PtTe (platinum telluride) in R-3m, 2D sheet, 4L
functional: r²SCAN
calculated band gap: 0.00 eV
experiment: bulk PtTe (R-3m): band gap = 0 eV (a metal, no gap)

Na2Be2O3 (sodium beryllium oxide) in P21/c, (001) surface plane, thickness t = 7.4 Å
functional: HSE06@PBE
calculated band gap: 4.53 eV

ordered Ga0.2Al0.8P(100) slab in I-4, thickness t = 17.3 Å
functional: GGA-PBE
calculated band gap: 0.90 eV

ordered ZnS0.5Te0.5(11-20) slab in P3m1, thickness t = 8.1 Å
functional: GGA-PBE
calculated band gap: 2.04 eV
experiment: bulk ZnS0.5Te0.5 (alloy): band gap = 2.36 eV

ordered Ge0.625Si0.375 in P3m1
functional: GFN1-xTB (tight binding)
calculated band gap: 0.20 eV

MgO (magnesium oxide), (001)-oriented slab, ca. 8 Å thick
functional: HSE06@PBE
calculated band gap: 5.16 eV

WMoSe4 in Pmmn, sheet, 2 layers
functional: HSE06@PBE
calculated band gap: 1.78 eV
experiment: Mo0.5W0.5Se2 (monolayer, P63/mmc): optical gap = 1.57 eV (monolayer, 300 K, photoluminescence)

ordered W0.5Mo0.5O3 in Pmn21
functional: HSE06@PBE
calculated band gap: 2.84 eV

wurtzite AlP in P63mc
functional: GW (G0W0 from PBE)
calculated band gap: 2.75 eV
experiment: AlP (phase not stated): band gap = 2.5 eV (at 0 or 4 K)

Ga2SeS in P3m1, sheet, 1 layer
functional: PBE+D3(BJ)
calculated band gap: 2.26 eV

Ba4Zr3SnP4Cl4, 2D sheet
functional: GGA-PBE
calculated band gap: 0.00 eV

Sn3S2Se4 in Cm, 2D sheet, 2L
functional: HSEsol
calculated band gap: 1.32 eV

3R-WS2, 2D sheet, 3L
functional: LDA+SOC
calculated band gap: 1.07 eV
experiment: WS2 (R3m): optical gap = 1.95 eV (film, 1 layer, 295 K, micro-photoluminescence peak)

SnGeSi2O8 in C2
functional: GGA-PBEsol
calculated band gap: 3.37 eV

GaAlO3 (gallium aluminum oxide) in R3c, (11-20) surface plane, thickness t = 7.3 Å
functional: GGA-PBEsol
calculated band gap: 2.26 eV
experiment: GaAlO3 (alloy, R-3c): band gap = 6.45 eV (film, XPS energy-loss onset)

Sb2OS2 in C2/m
functional: HSE06@PBE
calculated band gap: 1.90 eV

TaVNbN3 in P3
functional: GGA-PBE
calculated band gap: 0.00 eV

NaTaO3 in R3c, (11-20) surface, 5.5 Å film
functional: r²SCAN
calculated band gap: 4.40 eV
experiment: bulk NaTaO3 (orthorhombic, Pnma): band gap = 4.1 eV (direct)

ordered ZnS0.8Se0.2 in Imm2
functional: HSE06@PBE
calculated band gap: 2.93 eV

Li3AgAuF5 in Imm2
functional: r²SCAN
calculated band gap: 0.00 eV

AlScGaN3 in I4mm
functional: GGA-PBE
calculated band gap: 0.79 eV

Ag2S in Cmcm
functional: GGA-PBE
calculated band gap: 0.87 eV
experiment: Ag2S (P21/c): band gap = 1.0 eV (300 K)

α-quartz GeO2
functional: r2SCAN0
calculated band gap: 6.27 eV
experiment: band gap = 6.6 eV (hexagonal, quartz type)

Al5SbP2As2 in P1
functional: HSE06@PBE
calculated band gap: 1.91 eV